Simulation summary

Task: estimate the PBEsol result for NiPd2HfGe2 (space group P-4m2, No. 115).
Answer: volume 15.9 Å³/atom

As measured, MnCO3 (R-3c) has a volume of 10.32 Å³/atom (diffraction).
Q: What does r2SCAN give for MnCO3 (space group P2/c, No. 13) (parallel magnetic moments)?
A: The volume is 10.7 Å³/atom.

Task: estimate the r²SCAN+D4 result for CSe2 (space group P42/mnm) (at 1.5 GPa).
Answer: volume 26.3 Å³/atom

Task: estimate the TM result for Pt4Zn3Al (space group I4/mmm).
Answer: volume 14.0 Å³/atom

Q: What does vdW-DF3-opt1 give for Cu2C2N2TeSe (space group P3m1, No. 156)?
A: The volume is 21.2 Å³/atom.

In the lab, C7H5Br2NO2 (P-1) shows a volume of 12.35 Å³/atom (293 K, diffraction).
Q: What does rVV10 give for C7H5Br2NO2 (space group P-1)?
A: The volume is 12.0 Å³/atom.

Q: What does rev-vdW-DF2 give for ZnAt2 (space group P63mc, No. 186)?
A: The volume is 34.9 Å³/atom.

Task: estimate the PET-MAD-S 1.6 (machine-learned potential) result for Cu3PTe4 (space group I-42m, No. 121).
Answer: volume 25.6 Å³/atom

Task: estimate the SG4 result for Al2RhRu2Ta (space group P4mm, No. 99).
Answer: volume 14.1 Å³/atom

Experiment gives ScF3 (Pm-3m) a volume of 16.15 Å³/atom (300 K, diffraction).
Task: estimate the PBEsol result for ScF3 (space group P63/mmc, No. 194).
Answer: volume 9.8 Å³/atom

As measured, unstrained Bi2GeO5 (Cmc21) has a volume of 14.46 Å³/atom (diffraction).
Q: What does MACE-MPA-0 (machine-learned potential) give for Bi2GeO5 (space group Cmc21, No. 36) (under biaxial strain of -3% in the (001) plane)?
A: The volume is 14.6 Å³/atom.

Q: What does PBEsol give for MgHg2SeTe2 (space group P3m1, No. 156)?
A: The volume is 31.8 Å³/atom.

Task: estimate the r²SCAN+SOC result for TaZrK2N6 (space group P4/mmm, No. 123) (P4/mmm chemical order, 67% hetero-pairs).
Answer: volume 15.0 Å³/atom

Q: What does TM give for NbTaZr (space group P3m1, No. 156)?
A: The volume is 19.2 Å³/atom.

Q: What does PBEsol give for BaSiTe3 (space group C2/m, No. 12)?
A: The volume is 34.1 Å³/atom.

Q: What does PBEsol give for IrRuSc4 (space group I422, No. 97) (at p = 4 GPa)?
A: The volume is 18.7 Å³/atom.

Task: estimate the r2SCAN result for CrGa12 (space group Im-3) (remark: doubtful).
Answer: volume 17.2 Å³/atom

Q: What does PBEsol give for KCN (space group Cc, No. 9) (at p = 1 GPa)?
A: The volume is 20.9 Å³/atom.

Task: estimate the r2SCAN result for KS3 (space group C2).
Answer: volume 30.7 Å³/atom

Task: estimate the EAM (force field) result for NiMo2W2 (space group P1, No. 1).
Answer: volume 15.2 Å³/atom

As measured, PtSb (P63/mmc) has a volume of 20.10 Å³/atom (diffraction).
Q: What does HSE06 give for NiAs-type PtSb (space group P63/mmc, No. 194)?
A: The volume is 20.6 Å³/atom.

Task: estimate the MEAM (force field) result for AlFe7 (space group I4/mmm, No. 139) (under biaxial strain of +2.4% in the (001) plane).
Answer: volume 12.2 Å³/atom

Task: estimate the PET-OMat-S (machine-learned potential) result for ZnTiMg (space group P4/nmm, No. 129).
Answer: volume 17.8 Å³/atom

Task: estimate the PBEsol result for CdTi4SiC2 (space group P-6m2, No. 187).
Answer: volume 13.6 Å³/atom

Experiment gives MnRbSb (P4/nmm) a volume of 31.60 Å³/atom (diffraction).
Q: What does r2SCAN give for MnRbSb (space group P4/nmm, No. 129) (remark: not the ground state)?
A: The volume is 33.1 Å³/atom.

Q: What does PBEsol give for Li4Sr3Si2 (space group C2/m, No. 12)?
A: The volume is 24.6 Å³/atom.

Task: estimate the EAM (force field) result for CuCo3 (space group P63/mmc, No. 194).
Answer: volume 11.3 Å³/atom

As measured, unstrained CsPbBr3 (Pm-3m) has a volume of 40.45 Å³/atom (diffraction).
Q: What does PET-MAD-S 1.6 (machine-learned potential) give for cubic CsPbBr3 (space group Pm-3m) (-0.5% uniaxial strain along [110])?
A: The volume is 41.8 Å³/atom.

Task: estimate the HSE06 result for B2CSe (space group I-42d, No. 122).
Answer: volume 9.7 Å³/atom

Q: What does PBEsol give for CoRh2W (space group Cmcm, No. 63)?
A: The volume is 13.0 Å³/atom.

Task: estimate the MACE-MPA-0 (machine-learned potential) result for HfTa2C (space group Cmmm).
Answer: volume 16.0 Å³/atom

Q: What does PBEsol give for AlAu4Ag4 (space group Cm, No. 8) (under biaxial strain of +1% in the (001) plane)?
A: The volume is 16.7 Å³/atom.